Calculated properties

PET-OMat-S+D3(BJ) (machine-learned potential) run on orthorhombic Sc₂S₂BrI (Pmm2, no. 25) finished: Voigt–Reuss–Hill shear modulus = 19.67 GPa, polycrystalline Young's modulus (Hill) = 46.90 GPa, Voigt-Reuss-Hill Poisson ratio ν_VRH = 0.192
GAM run on TaCr2 (Fd-3m) finished: mean atomic volume = 13.7 Å³ per atom; vs observed: TaCr2 (P63/mmc): volume = 14.11 Å³/atom (diffraction)